DFT results

LDA gives a slab cut parallel to the (11-20) plane of HgIn (roughly 7 angstroms thick) a calculated energy band gap of 0.0 eV.
PBEsol predicts that the (100) tetragonal SrRu2As2 surface (No. 139) (film 4.2 angstroms in thickness) (remark: doubtful) has a D(E) averaged from about 0.2 eV below to about 0.2 eV above E_F of 0.727 states/eV per atom.
PET-OMat-S (machine-learned potential) predicts that orthorhombic CoAuSi2 (No. 26) (remark: without LO-TO splitting) has a maximum zone-center phonon frequency (no LO-TO splitting) of 372 1/cm.
HSE06 gives InGaS3 (R3c) a calculated energy band gap of 1.4 eV. Experimentally, InGaS3 (P61) has a band gap of 2.73 eV (imaging spectroscopic ellipsometry).